With r2SCAN meta-GGA, we obtain for Zn2Te3O8 (space group C2/c) a volume of 14.8 Å³/atom. As measured, it has a volume of 14.82 Å³/atom (diffraction).
With r2SCAN meta-GGA, we obtain for RaTaNbSe$_4$ (space group Pm) a free path beyond which half of the heat is carried at 300 K by the Boltzmann equation in r2SCAN of 22.8 nm and a share of the heat-carrying phonons' scattering that is by four-phonon collisions at 300 K by the Boltzmann equation in r2SCAN of 5.0 %.
Calculations on Sr$_4$BiSbTe (space group I2$_1$2$_1$2$_1$) with r²SCAN+rVV10 yield a density of 5.37 g/cm³, an energy above competing phases of 1 meV/atom and a cohesive energy of 3.69 eV/atom.
With r2SCAN meta-GGA, we obtain for Li$_2$BeGeS$_4$ (space group I-4) an energy of formation of -1.09 eV/atom.
Calculations on the (100) surface of NF3 (space group P213) with r²SCAN+rVV10 yield a surface energy of 0.08 J/m2.
Calculations on SrCaMg$_4$BiSb$_3$ (space group P3m1) (gap: G0W0, wavelength: 365, period: 100, width: 30, height: 150) with Meep, on r²SCAN with the gap of G0W0 from r²SCAN yield a wire-grid extinction ratio at 365 nm of 32.9 dB and a wire-grid transmittance at 365 nm of 54 %.
With r²SCAN+rVV10, we obtain for In$_8$AsP$_7$ (space group F-43m) a net moment of 0.00 μB/atom.
Calculations on InNbO$_2$F (space group P4/mmm) with r2SCAN meta-GGA yield a spin polarisation of the current, negative for the minority spin of 0.00 %, a lowest plasma frequency of any direction of 0.11 eV, a highest plasma frequency of any direction of 4.23 eV, a resistivity times mean free path of 27.6 10⁻¹⁶ Ω m², a resistivity times mean free path, along the best axis of 18.4 10⁻¹⁶ Ω m² and a root-mean-square Fermi velocity of 6.69 10⁵ m/s.
With Boltzmann equation in the hybrid HSE06, we obtain for NiSb2O4 (space group P42/mbc) (remark: without scattering by spins) a ratio of the lattice thermal conductivity in HSE06 at 300 K in the best direction to that in the worst of 1.6, a lattice thermal conductivity in HSE06 at 300 K in the worst direction of 2.59 W/(m K) and a mean lattice thermal conductivity at 300 K by the Boltzmann equation in HSE06 of 3.10 W/(m K).
With Boltzmann equation in r²SCAN, we obtain for Ag$_2$MgGeTe$_4$ (space group I-42m) (temperature: 300) a mean lattice thermal conductivity at 300 K by the Boltzmann equation in r2SCAN of 1.10 W/(m K), a lattice thermal conductivity in its worst direction at 300 K by the Boltzmann equation in r2SCAN of 0.84 W/(m K), a ratio of the best direction's lattice thermal conductivity to the worst's at 300 K by the Boltzmann equation in r2SCAN of 1.45, a mean width of the phonons, as a share of their frequency, in r2SCAN at 300 K of 4.3 % and a share of the lattice thermal conductivity that is tunnelling between modes at 300 K by the Boltzmann equation in r2SCAN of 9.00 %.
With DFT (PBEsol), we obtain for LiCa$_2$Ni$_3$H$_9$ (space group P-3m1) a phonon-limited resistivity at 300 K along the best direction of 3.58 μΩ cm, a ratio of the highest to the lowest resistivity by direction of 1.06, a phonon-limited resistivity at 77 K by Ziman's formula of 0.20 μΩ cm, a rise of the phonon-limited resistivity with temperature at 300 K of 0.686 % per K, a Drude lifetime of the electrons at 300 K of 46.7 fs and a plasma energy in PBEsol of 5.31 eV.
With an independent-particle absorption spectrum (r²SCAN+rVV10, shifted to HSE06's gap), we obtain for GaAl$_3$Te$_6$ (space group P1) a calculated height of the onset of absorption above the band gap of 0.32 eV, a birefringence at 589 nm of 0.181 and a refractive index at 589 nm of 3.07.